Calculated properties

When AgIn (P-3m1) (+1% biaxial strain in the (0001) plane) is calculated with DFT-r2SCAN, the calculated bandgap is 0.00 eV.
We ran DFT-r2SCAN on Ga2AlSb3 (Cc) and found that its calculated bandgap is 0.90 eV.
We ran PBEsol+D3 on a sheet of CuSn3O4 and found that its calculated bandgap is 0.00 eV.
We ran GFN1-xTB (tight binding) on Ge5C (P-62m) and found that its calculated bandgap is 0.00 eV.
When a sheet of Pb2SSe is calculated with PBE0@PBE, the calculated bandgap is 2.32 eV.
We ran GFN1-xTB (tight binding) on TiO2 (titania) (Fd-3m) and found that its calculated bandgap is 3.17 eV. As measured, TiO2 (anatase, I41/amd) has a band gap of 3.2 eV (bulk value).
When YScSi2O7 (C2) is calculated with DFT-r2SCAN, the calculated bandgap is 5.39 eV.
We ran DFT-PBEsol on hexagonal dysprosium(III) oxide and found that its calculated bandgap is 0.00 eV. When Dy2O3 (Ia-3) is measured, the band gap is 5.0 eV.
When Co2PdSi6 (Immm) is calculated with DFT-PBEsol, the calculated bandgap is 0.00 eV.
We ran HSE06@PBE on Na3As (trisodium arsenide) (Fm-3m) and found that its calculated bandgap is 0.85 eV.
We ran PBEsol0 on TiSiO4 (titanium orthosilicate) (P2) (at 5 GPa) and found that its calculated bandgap is 6.20 eV.
We ran DFT-HSE06 on half-Heusler ScNiSb (F-43m) and found that its calculated bandgap is 0.41 eV. In the lab, it shows a band gap of 0.38 eV (Arrhenius fit of resistivity).
When SnSiO4 (C2) (at 12 GPa) is calculated with HSE06@PBE, the calculated bandgap is 3.69 eV.
We ran HSE06@PBE on a two-dimensional structure of SnSe2 (tin(IV) selenide) (+2.4% uniaxial strain in its plane, at right angles to a shortest lattice vector) and found that its calculated bandgap is 1.29 eV.
When AgAuCuSn (P3m1) (-3% biaxial strain in the (0001) plane) is calculated with DFT-PBE, the calculated bandgap is 0.00 eV.
We ran DFT-HSE06 on HgZnSe2 (P3m1) (-0.8% biaxial strain in the (10-10) plane) and found that its calculated bandgap is 0.78 eV.
We ran HSE06@PBE on SnSi3C4 (Cm) and found that its calculated bandgap is 2.87 eV.
When CdZnSe2 (P3m1) is calculated with PW91, the calculated bandgap is 0.72 eV. In experiments on CdZnSe2 (alloy, F-43m), the band gap is 2.1 eV (experimental value quoted from Adachi's 2009 compilation).
When KHg (P-1) (+3% biaxial strain in the (001) plane, other dimensions held) is calculated with DFT-PBEsol, the calculated bandgap is 0.00 eV. Measurements on unstrained KHg (P-1) find a band gap of 0 eV (a metal, no gap).
When Mg4SSeTe2 (Pm) (Pm order with 46% unlike pairs) is calculated with HSE06@PBE, the calculated bandgap is 2.42 eV.
When Au4PO4I (C2/m) is calculated with DFT-PBE, the calculated bandgap is 0.00 eV.
When SrIn2SbP (P63mc) (+0.5% uniaxial strain along [0001]) is calculated with PBE0@PBE (remark: doubtful: the step to a band edge, which was taken from another method's bands, may not hold here), the calculated bandgap is 0.48 eV.
When epsilon-FeSi (P213) (+2.4% uniaxial strain along [001]) is calculated with DFT-HSE06 (remark: doubtful: the step to a band edge, which was taken from another method's bands, may not hold here), the calculated bandgap is 1.41 eV. When unstrained FeSi (B20, P213) is measured, the band gap is 0.05 eV (at low temperature, approximate).
When CoNi2Ru (Cmmm) is calculated with DFT (LDA), the calculated bandgap is 0.00 eV.